Simulation summary

Calculations on ZnMnGeO4 (space group Pnma) with HSE06 hybrid DFT yield a highest zone-centre vibrational wavenumber from HSE06, excluding the LO shift of 783 cm⁻¹, an integrated molar absorption coefficient of the strongest IR line at the HSE06 level of 553 km/mol per formula unit, a summed intensity of all IR-active modes per unit volume with the HSE06 hybrid functional of 46.38 km/mol per Å³ and a fraction of the total IR intensity in the strongest line (HSE06) of 14 %.
With r2SCAN+rVV10, we obtain for AgZnInS3 (space group Cm) a volume per atom of 22.5 Å³/atom.
With r2SCAN, from the Fermi surface, we obtain for IrTe2 (space group P-3m1) an average plasma frequency (r2SCAN) of 5.18 eV. In experiments on it, the plasma energy is 4.84 eV (single crystal, in the basal plane, 300 K, reflectance).
Calculations on TbTi2Ga4 (space group I4/mmm) with Meep, on r2SCAN yield an ER of the wire-grid polarizer (WGP) at 365 nm of 30.1 dB and a wire grid polarizer transmission (365 nm) of 65 %.
With r2SCAN meta-GGA, we obtain for Zr3Ga2N (space group P4132) a ΔHf of -1.00 eV/atom.
With r2SCAN meta-GGA, we obtain for WRu3 (space group P-6m2) a magnetic moment per atom of 0.00 μ_B/atom.
Calculations on the (12-1) surface of Ba2AuTaO6 (space group P21/m) with r2SCAN meta-GGA yield a surface energy σ of 0.98 J/m².
With r2SCAN meta-GGA, we obtain for Ti4VGe3 (space group P6322) a bulk modulus B0 of 145 GPa.
With r2SCAN+rVV10, we obtain for Pd5Te (space group C2/m) a D_calc of 11.41 g/cm³, a ΔE vs. competing phases of -15 meV/atom, a cohesive energy (E_coh) of 4.32 eV/atom and a DOS at the Fermi level of 0.52 per eV per atom.
Calculations on ScPdZn (space group Cmcm) with r2SCAN meta-GGA yield a D_calc of 7.03 g/cm³, a ΔE vs. competing phases of -41 meV/atom, a cohesive energy (E_coh) of 3.93 eV/atom and a DOS at the Fermi level of 0.53 per eV per atom.
Calculations on ZrSb (space group P213) with r2SCAN+rVV10 yield a magnetic moment per atom of 0.00 μ_B/atom.
Calculations on MgAu3 (space group P63/mmc) with r2SCAN meta-GGA yield a current spin polarization P (majority minus minority) of 0.00 %, a lowest Drude plasma frequency in any crystal direction of 6.90 eV, a largest principal value of the plasma frequency tensor of 8.10 eV, a ρλ product of 11.0 10⁻¹⁶ Ω m², a best-axis resistivity scaling figure of merit ρ0 × λ of 9.5 10⁻¹⁶ Ω m² and a ρ × λ (worst-case axis) of 12.0 10⁻¹⁶ Ω m².
With r2SCAN+rVV10, we obtain for the (110) surface of aluminum tantalate (space group Pbcn) a surface energy σ of 1.66 J/m².
Calculations on CaHf4O9 (space group C2/m) with r2SCAN meta-GGA yield a bulk modulus B0 of 165 GPa.
With r2SCAN+U, we obtain for CoFeO(PO4) (space group Pnma) (remark: without scattering by spins) a lattice thermal conductivity along the a axis at 300 K from the Boltzmann transport equation with r2SCAN+U of 2.80 W/(m·K), a r2SCAN+U phonon thermal conductivity in the b direction at 300 K from the Boltzmann transport equation of 5.05 W/(m·K), a phonon thermal conductivity in the c direction at 300 K from the BTE with r2SCAN+U force constants of 2.95 W/(m·K), a largest eigenvalue of κ_lat (r2SCAN+U, phonon BTE, T = 300 K) of 5.05 W/(m·K) and an average lattice thermal conductivity of the isotopically pure crystal at 300 K (BTE, r2SCAN+U) of 3.62 W/(m·K).
With r2SCAN+rVV10, from the Fermi surface, we obtain for BiTe (space group P-3m1) a mean free-carrier plasma frequency ωpl of 0.33 eV.